{"compound": "intermetallic Sr5Zn4Al", "space_group": "P4/mmm, #123", "method": "SevenNet-l3i5 (machine-learned potential)", "E_form [eV/atom]": -0.16}
{"compound": "magnesium silicon nitride", "space_group": "P3m1, #156", "system": "+1.5% (0001) biaxial strain", "measured": "unstrained MgSiN2 (wurtzite-derived orthorhombic, Pna21): highest zone-centre phonon 1026 cm⁻¹ (powder, Raman)", "method": "RPBE", "remark": "without LO-TO splitting", "top zone-centre optical mode [cm-1]": 1000}
{"compound": "F2FeO2V", "space_group": "Pmc2_1, #26", "method": "PBE+U", "net magnetization [Bohr magnetons per atom]": 0.50}
{"compound": "ZrTi3O8 (zirconium titanium oxide)", "space_group": "Cm, #8", "system": "+0.8% (100) biaxial strain", "method": "PBE", "remark": "doubtful", "effective mass of electrons [m₀]": 2.34}
{"compound": "MgZn4O5", "space_group": "R3m", "method": "SevenNet-0 (machine-learned potential)", "frequency of the lowest Γ-point optical mode (negative values denote imaginary frequencies) [cm-1]": 56.87}
{"compound": "Mo2Se3Te5W2", "space_group": "P3m1, #156", "system": "-1.6% (0001) biaxial strain", "method": "rev-vdW-DF2", "out-of-plane strain normal to (0001) [%]": 0.799}
{"compound": "intermetallic Mn6GaSn", "space_group": "P-6m2, #187", "method": "LDA", "remark": "not the ground state; doubtful: it includes the strain energy of another functional's geometry", "E_form [eV/atom]": 0.20}
{"compound": "Ga4SSe3", "space_group": "P3m1, #156", "method": "LDA", "cell volume per atom [Å³ per atom]": 23.0}
{"compound": "B-tantalum pentoxide", "measured": "Ta2O5 (Amm2): band gap 4.0 eV (powder, diffuse reflectance)", "method": "HSE06@PBE", "calculated direct gap Eg,dir [eV]": 5.239}
{"compound": "CdHgSSe", "space_group": "P3m1", "system": "+2% biaxial strain in the (0001) plane", "method": "MACE-MPA-0 (machine-learned potential)", "frequency of the lowest Γ-point optical mode (negative values denote imaginary frequencies) [cm-1]": 31.37}
{"compound": "B2 MnNi", "space_group": "Pm-3m, #221", "method": "SevenNet-l3i5 (machine-learned potential)", "remark": "without LO-TO splitting", "top zone-centre optical mode [cm-1]": 223}
{"compound": "CaHgCl4", "system": "sheet", "method": "HSEsol", "calculated electronic band gap [eV]": 3.93}
{"compound": "rhombohedral perovskite potassium niobate", "system": "+2% (0001) biaxial strain", "measured": "unstrained KNbO3 (P4mm): volume 12.98 Å³/atom (diffraction)", "method": "PBEsol", "cell volume per atom [Å³ per atom]": 13.2}
{"compound": "SSeZr", "system": "2D sheet", "method": "HSE06", "remark": "doubtful", "electron affinity [eV]": 4.87}
{"compound": "Sr2ZrHfO6 (strontium zirconium hafnium oxide)", "space_group": "I4/m, #87", "method": "SevenNet-l3i5 (machine-learned potential)", "energy relative to the Amm2 phase [meV per atom]": -33.90}
{"compound": "AuF2H", "space_group": "P4/mmm, #123", "method": "PET-MAD-S 1.6 (machine-learned potential)", "E_form [eV/atom]": -0.62}